First-principles data

Formula, Space group, Case, Functional, Remark, Result, measured
MgLaZn2In, "I-4m2, tetragonal", "(100) slab, 6.6 Å film", HSE06, doubtful, density of states within about 0.2 eV of the Fermi level 0.667 states/eV per atom, -
Hf2Cr3Al, R-3m, "Ge substituting for Al, 1 in 4", SOGGA, -, density of states within about 0.4 eV of the Fermi level 1.060 states/eV per atom, -
W3Ni2N, "P4132, cubic", "point defect P_N, 1 in 4", HISS, -, density of states within about 0.4 eV of the Fermi level 0.385 states/eV per atom, -
tellurium trioxide (TeO3), "C2/m, monoclinic", "isolated sheet, 2 layers", N12-SX, -, ionization potential 10.54 eV, -
Cd2SnBr6, "C2/m, monoclinic", "neutral point defect V_Sn, 36-atom cell", r2SCAN+D3(BJ), -, mean outward shift of the defect site's first shell of neighbours -0.074 Å; largest shift of a host atom 0.410 Å, -
Zr2BN, "Cmcm, orthorhombic", -, vdW-DF, doubtful: it includes the strain energy of another functional's geometry, formation energy -1.34 eV per atom, -
β-bismuth niobate, -, "point defect Ta_Nb (site 2 of 2), 1 in 4", HSE06, -, calculated widest gap near the Fermi level 3.876 eV; calculated gap between filled and empty levels 3.876 eV, "BiNbO4 (P-1): optical gap = 3.36 eV (at an unstated temperature, by diffuse reflectance, on a polycrystal)"
Cd2Hg2ZnTe5, "I-4m2, tetragonal", -, HSE06, -, lattice constant a 4.577 Å; lattice constant c 32.48 Å; density 6.488 g/cm³; mean distance to the nearest neighbour 2.793 Å; shortest distance between two atoms 2.703 Å, -